Computed values

With r2SCAN meta-GGA, we obtain for intermetallic Pt2Ag4Au3 (C2/m, No. 12) a volume of 16.8 Å³/atom.
Calculations on calcium silver bismuth sulfide (Ca2AgBiS4) (Fmm2, No. 42) with r2SCAN meta-GGA yield a volume of 23.0 Å³/atom.
Calculations on ordered RuGa0.75Al0.25 (Pmmm, No. 47) with r2SCAN meta-GGA yield a volume of 13.4 Å³/atom.
Calculations on zirconium vanadium zinc carbide (Zr4V2Zn3C3) (C2/c, No. 15) with r2SCAN meta-GGA yield a volume of 14.8 Å³/atom.
With r2SCAN meta-GGA, we obtain for HfAg4 (I4/m) a volume of 17.7 Å³/atom.
With r²SCAN+rVV10, we obtain for Li2ScNpCl8 (P2/m) a volume of 23.9 Å³/atom.
Calculations on intermetallic Sr2InSn2 (C2/m, No. 12) with r2SCAN meta-GGA yield a volume of 32.4 Å³/atom.
Calculations on Zr2V3Si (P63/mmc) with r2SCAN meta-GGA yield a volume of 16.7 Å³/atom.
With r²SCAN+rVV10, we obtain for CsAg3Se2 (P-3m1) a volume of 31.4 Å³/atom. When CsAg3Se2 (C2/m) is measured, the volume is 26.02 Å³/atom (diffraction).
Calculations on TiCoPd (C2/m) with r2SCAN meta-GGA yield a volume of 13.9 Å³/atom.
With r2SCAN meta-GGA, we obtain for yttrium rhodium silicide (YRh2Si2) (P4/nmm, No. 129) a volume of 16.4 Å³/atom.
With r²SCAN+U, we obtain for strontium scandium molybdenum oxide (Sr2ScMoO6) (C2/m, No. 12) a volume of 12.9 Å³/atom.
Calculations on intermetallic La6RhIr (P-31c, No. 163) with r2SCAN meta-GGA yield a volume of 35.4 Å³/atom.
Calculations on Cu3Au-type Pt3Cr with r2SCAN meta-GGA yield a volume of 14.8 Å³/atom. In the lab, it shows a volume of 14.52 Å³/atom (diffraction).
Calculations on scandium molybdenum silicide (Sc2Mo3Si4) (Pnma, No. 62) with r2SCAN meta-GGA yield a volume of 15.5 Å³/atom.
With r2SCAN meta-GGA, we obtain for Na3SbF6 (P21/c, No. 14) a volume of 14.2 Å³/atom.